Task: estimate the PBEsol+SOC result for CuSeO3 (space group P-1) (at 6 GPa) (remark: not the ground state).
Answer: total magnetic moment per atom 0.20 μB per atom
Experimentally, CuSeO3 (Pnma) at ambient pressure has a saturation moment per atom of 0.14 μB (powder, magnetometry).

Q: What does optB86b-vdW give for tetragonal Fe5Al4Si (space group #123) (-1.5% biaxial strain in the (110) plane)?
A: The total magnetic moment per atom is 0.22 μB per atom.

Q: What does PBEsol+SOC give for cubic perovskite strontium ferrate(IV)?
A: The total magnetic moment per atom is 0.70 μB per atom.
As measured, SrFeO3 (Pm-3m) has a saturation moment per atom of 0.7 μB (in a saturating field, 4 K, pulsed-field magnetization along [111]).

Task: estimate the WC result for tetragonal Fe3Ir4Ga (space group #123).
Answer: total magnetic moment per atom 1.48 μB per atom

Task: estimate the DFT (PBEsol) result for tetragonal Tl2MnCl5Br (space group #107).
Answer: total magnetic moment per atom 0.33 μB per atom

Task: estimate the DFT-LDA result for monoclinic GeCu2O4 (space group #15) (+2.4% uniaxial strain along [100], other dimensions held).
Answer: total magnetic moment per atom 0.00 μB per atom

Q: What does HSE06 hybrid DFT give for rhombohedral TiV2MoO6 (space group #146) (remark: doubtful)?
A: The total magnetic moment per atom is 0.20 μB per atom.

Q: What does MS1 give for VF2Cl2 (space group P2/c) (at 6 GPa)?
A: The total magnetic moment per atom is 0.20 μB per atom.

Task: estimate the PBEsol+SOC result for Li3RhO4 (space group Cmmm) (-2% biaxial strain in the (010) plane).
Answer: total magnetic moment per atom 0.00 μB per atom

Task: estimate the r2SCAN meta-GGA result for orthorhombic Co2Ni3Ru3 (space group #71).
Answer: total magnetic moment per atom 0.70 μB per atom

Q: What does BEEF-vdW give for orthorhombic HfZr2VN4 (space group #47)?
A: The total magnetic moment per atom is 0.00 μB per atom.

Task: estimate the r²SCAN+rVV10 result for monoclinic MgFe2O3 (space group #12) (at 1.5 GPa) (remark: not the ground state).
Answer: total magnetic moment per atom 0.00 μB per atom